Computed values

[DFT-PBEsol] MnFeAs in P-62m, +2% biaxial strain in the (0001) plane, other dimensions held: calculated electronic band gap = 0.00 eV
[DFT-PBEsol] Au2AgSn in Amm2, +1.5% [001] uniaxial strain: longest Au–X distance (X = first-shell neighbor) = 3.126 Å, average Poisson strain = -0.651 %
[DFT-PBE] In4Au3P7 in R3m: V/N = 24.2 A^3/atom
[DFT-PBEsol] In3GaSe3S, two-dimensional structure, both in-plane lattice constants changed by -0.75%: electron band mass = 0.19 m₀
[DFT-PBE] cubic BAs in F-43m, ε_biax = +1% in the (001) plane, all other strains zero (remark: without LO-TO splitting): ω_max(Γ) = 666 cm^-1; vs lab value: unstrained BAs (zinc blende, F-43m): highest zone-centre phonon 697.7 cm⁻¹ (single crystal, Raman spectroscopy)
[DFT-PBEsol] FePtNi6 in Pmm2, (010)-plane biaxial strain: +1%: magnetic moment per atom = 0.85 μ_B/atom
[r²SCAN+rVV10] GaBAs2 in P-6m2: formation energy = 0.56 eV atom⁻¹
[PBE0] GaAlN2 in P3m1, on the lattice of InAlN2: calculated direct band gap = 3.522 eV